Simulation summary

GGA-PBEsol gives the Rh(Sr) defect in scheelite-type SrMoO4 (space group I41/a) (site fraction 1/4) a substitution energy E_sub of 8.63 eV.
DFT-LDA gives SrH2S2 (space group P-3m1) a hole conductivity effective mass (directional harmonic mean) of 0.809 m0.
PET-OMat-S (machine-learned potential) gives a (10-10) slab of rhombohedral RbAgF2 (rubidium silver fluoride) (space group R-3m) (5.9 Å thick film) a surface energy of 0.22 J/m².
rev-vdW-DF2 predicts that the V(Se)⁰ defect (site 5 of 5) in trigonal TaPt2SSe5 (space group P3m1) (supercell of 36 atoms) has a D(E) averaged from about 0.4 eV below to about 0.4 eV above EF of 0.334 states/eV per atom.
r2SCAN meta-GGA gives a neutral O vacancy (3-fold site) in Sr2Fe3O3S2 (space group Pbam) (40-atom cell, from the pure elements) (remark: doubtful: it includes the strain energy of another functional's geometry) a formation enthalpy of 4.05 eV.
HSE06 hybrid DFT gives monoclinic Zr-Mn-In compound ZrMn3In6 (space group Pm) a magnetic moment per atom of 1.26 Bohr magnetons per atom.
DFT-LDA gives a (001) slab of tetragonal Hf5CN4 (space group I4/mmm) (11.3 Å thick film) a D(E) averaged from about 0.2 eV below to about 0.2 eV above EF of 0.314 states/eV per atom.
r2SCAN+D3(BJ)-ATM gives the S(i)⁰ defect in rhombohedral CdZn2S3 (cadmium zinc sulfide) (space group R3m) (24-atom cell, μi = μi(pure element)) a formation enthalpy of 1.76 eV.
HSE06 hybrid DFT predicts that the Sc(Ni)⁰ defect in orthorhombic Sc-Ni-Cu compound Sc3NiCu2 (space group Cmmm) (24-atom cell, μi = μi(pure element)) (remark: doubtful: it includes the strain energy of another functional's geometry) has a formation enthalpy of 2.52 eV.
r2SCAN+rVV10 gives Ni substituting for Pd (4-fold site) in Pd3Te4 (space group I41/amd) (1 in 12) a substitution energy E_sub of 0.36 eV.
HSE06 hybrid DFT predicts that a (10-10) slab of trigonal PdAuSb2 (palladium gold antimonide) (space group P-3m1) (7.4 Å thick film) has a calculated bandgap of 0.00 eV.
Experimentally, bulk BiSbSe2Te (alloy, R-3m) has a band gap of 0.16 eV (300 K, onset of infrared transmittance). HSE06@PBE predicts that a 2D form of rhombohedral BiSbSe2Te (space group R3m) (2L) has a calculated bandgap of 1.12 eV.